Calculated properties

| compound | symmetry | system | functional | atomic volume [Å^3/atom] | measured |
|---|---|---|---|---|---|
| Sr2ZnN2 | I4/mmm | at 5 GPa | PET-OMat-S (machine-learned potential) | 18.2 | Sr2ZnN2 (I4/mmm) at ambient pressure: volume 19.24 Å³/atom (diffraction) |
| C15 RbBi2 | - | - | PET-OMAD-S (machine-learned potential) | 35.9 | - |
| B19 WIr | Pmma | under biaxial strain of +0.75% in the (001) plane | PET-OMat-S (machine-learned potential) | 15.3 | unstrained WIr (Pmma): volume 14.78 Å³/atom (diffraction) |
| hcp Cd | - | under 2 GPa pressure | DFT-r2SCAN | 21.2 | Cd (P63/mmc) at ambient pressure: volume 21.59 Å³/atom (diffraction) |
| AgAl3 | Cmmm | - | DFT-PBEsol | 16.3 | - |
| 211 MAX phase Nb2AlC | - | +2.4% uniaxial strain parallel to [0001] | DFT-PBE | 14.8 | - |
| AgCl | P6_3mc | - | GFN1-xTB (tight binding) | 27.7 | AgCl (Fm-3m): volume 21.33 Å³/atom (diffraction) |
| hcp Y | - | under 4.5 GPa pressure | DFT-r2SCAN | 30.4 | Y (P63/mmc) at ambient pressure: volume 33.18 Å³/atom (diffraction) |
| YNi2Si2 | I4/mmm | - | DFT-PBEsol | 14.6 | volume 14.97 Å³/atom (diffraction) |
| HfNiGe | F-43m | under biaxial strain of -1.2% in the (001) plane | DFT-PBE | 16.5 | - |
| K2HI | P4/mmm | - | AM05 | 38.7 | - |
| CSi3 | P3m1 | - | GFN1-xTB (tight binding) | 16.3 | - |
| tetragonal LaC2 | - | under biaxial strain of -1% in the (001) plane | DFT-PBEsol | 16.2 | unstrained LaC2 (I4/mmm): volume 16.95 Å³/atom (diffraction) |
| Cu2AlGaSe4 | I-4 | - | DFT-PBEsol | 21.4 | - |
| zinc-blende AlP | F-43m | +1% uniaxial strain parallel to [111] | LAK | 20.9 | - |
| Ge-I | - | - | DFT (LDA) | 22.8 | volume 22.63 Å³/atom (298 K, diffraction) |